According to r2SCAN, Ni₂O (space group Pn3̄m, No. 224) has a volumetric mass density of 6.51 g cm⁻³, a crystal binding energy relative to isolated atoms of 4.50 eV per atom and an electronic DOS g(EF) of 0.377 per eV per atom. At the PBEsol level, wurtzite GaP (space group P63mc) shows an atomic volume of 20 Å³/atom. Experiment gives GaP (F-43m) a volume of 20.24 Å³/atom (diffraction). According to DD-r2SCANH with spin-orbit coupling, ordered Mg₀.₅Cd₀.₅As₂ (space group F222, No. 22) has a minimum direct energy gap less the fundamental gap with the dielectric-dependent hybrid DD-r²SCANH of 0.00 eV. At the r2SCAN level, WGe2 (space group I4/mmm) shows an enthalpy of formation of 0.1 eV per atom. At the r2SCAN level, the neutral V_N defect in Sc₇Ti₂₂TaW₃N₃₃ (space group Cm, No. 8) shows a total magnetic moment change ΔM upon vacancy formation of 0.00 Bohr magnetons. According to the study of a defect in HSE06 (with r2SCAN+rVV10's lattice and size correction), the B_C defect in RbScAl₄CTeSe₅ (space group Cm, No. 8) has a donor level below the CBM (HSE06) of 1.87 eV, a HSE06 acceptor ionisation energy of the defect, measured from the top of the valence band of 0.45 eV and a HSE06 energy separation between the deepest defect level and the nearest band edge of 0.45 eV. At the r2SCAN level, a (0001) slab of Ti₉Be₄C₉ (space group R3̄m, No. 166) shows a surface energy σ of 2.6 J/m2. According to G₀W₀@r2SCAN, smithsonite (ZnCO3) (space group R-3c) has a smallest direct quasiparticle gap from G0W0 on top of r2SCAN of 7.90 eV and a smallest vertical gap minus band gap by single-shot GW on r2SCAN orbitals of 0.97 eV. At the r2SCAN+D4 level, Hf₂(OH)₂C (space group R3̄m, No. 166) shows a total magnetic moment per atom of 0.0 Bohr magnetons per atom. At the r2SCAN level, K₃Pd₈Hg (space group P6₃/mmc, No. 194) shows a total magnetic moment per atom of 0.0 Bohr magnetons per atom. At the HSE06 level, Cs₂LuF₅ (space group Cmcm, No. 63) shows a computed energy gap of 7.7 eV. At the r2SCAN level, Co2SiP5 (space group C2/m) shows an enthalpy of formation of -0.4 eV per atom. At the evGW0 level, AgGa6Br6Cl5 (space group P1) shows a computed energy gap of 3.9 eV. According to r2SCAN, cubic double perovskite Sr₂AlNbO₆ has a total magnetic moment per atom of 0.0 Bohr magnetons per atom. According to PET-MAD, on structures that it relaxed and DFT didn't, a (001) slab of PrCo₂Ge₂ (space group I4/mmm, No. 139) (remark: on the Pr side of (001), next to Pr) has a MLIP energy of adjacent coadsorbed H₂ fragments (MLIP-relaxed structures) of -0.69 eV. According to r2SCAN, GaZrNbO₆ (space group P321, No. 150) has a modulus of rigidity (G) of 90 GPa and a Young's modulus of 237 GPa.